DFT results

crystal & space group & case & theory & remark & result & measured \\
\hline
GaInO$_{3}$ & R-3 & (0001) biaxial strain, ε$_{∥}$ = +1.6%, ε$_{⊥}$ = 0 & PBEsol & - & average nearest-neighbor distance 2.013 angstrom; shortest O–neighbor distance in the first coordination shell 1.983 angstrom; longest O–X distance (X = first-shell neighbor) 2.296 angstrom & - \\
wurtzite BN & - & (10-10) plane strained biaxially by +0.5% & GFN1-xTB (tight binding) & - & theoretical direct gap E$_{g}$,dir 9.527 eV & BN (hexagonal (layered), P63/mmc): smallest direct gap = 6.42 eV (film, 300 K, photocurrent excitation spectroscopy) \\
ordered In$_{0.5}$Sc$_{0.5}$N & P3m1 & - & TPSS & - & theoretical bandgap energy 0.54 eV & - \\
Al2CO & F-43m & - & SevenNet-l3i5+D3(BJ) (machine-learned potential) & - & shear modulus (VRH average) 62.77 GPa; Young's modulus E in the Hill approximation 165.4 GPa; maximum zone-centre vibrational frequency of the computational cell 784.1 cm^-1; E − E(R3m ordering) 7.676 meV atom⁻¹ & - \\
Ta$_{2}$O$_{5}$ & Cmmm & uniaxially strained by +3% along [100] & PW91 & - & theoretical bandgap energy 2.10 eV & unstrained Ta2O5 (phase not stated): band gap = 3.9 eV \\
ZnCdH$_{2}$F$_{2}$ & Cmmm & - & PBE & doubtful: it includes the strain energy of another functional's geometry & formation energy from the elements -0.89 eV/atom & - \\
zinc-blende PbTe & F-43m & - & PBEsol & doubtful: it includes the strain energy of another functional's geometry & ΔE relative to the B1 phase 278.5 meV atom⁻¹ & - \\
ordered Hf$_{0.75}$Zr$_{0.25}$S$_{2}$ & P-3m1 & - & rVV10 & - & atomic volume 22.8 Å³/atom & - \\
HfSiO$_{4}$ & P-42$_{1}$m & under 2.5 GPa pressure & PBE & - & theoretical direct gap E$_{g}$,dir 3.181 eV & - \\
3C-SiC & F-43m & -2% biaxial strain in the (001) plane & non-SCC DFTB (tight binding) & - & lowest zone-center optical phonon frequency (negative if imaginary) 845.4 cm^-1 & - \\
orthorhombic HfCaO$_{3}$ & - & - & rev-vdW-DF2 & - & theoretical bandgap energy 4.63 eV & - \\
anatase TiO$_{2}$ & - & (110) biaxial strain, ε$_{∥}$ = -3%, ε$_{⊥}$ = 0 & GFN1-xTB (tight binding) & without LO-TO splitting & maximum zone-center phonon frequency (no LO-TO splitting) 617 cm^-1 & unstrained TiO2 (anatase, I41/amd): highest zone-centre phonon = 639 cm⁻¹ (powder, Raman) \\
ReNbS$_{3}$Se & - & free-standing 2D crystal & PBE & - & theoretical bandgap energy 1.11 eV & - \\
ScKF$_{4}$ & I-4m2 & - & LDA & doubtful & lowest zone-center optical phonon frequency (negative if imaginary) -162.8 cm^-1 & - \\
NiRuSi$_{4}$ & P4/mmm & (110) plane strained biaxially by +3% & PBE & - & strain along the (110) plane normal -3.761 % & - \\
Ni$_{2}$FeMoP$_{2}$ & Amm2 & - & SevenNet-0 (machine-learned potential) & without LO-TO splitting & maximum zone-center phonon frequency (no LO-TO splitting) 384 cm^-1 & - \\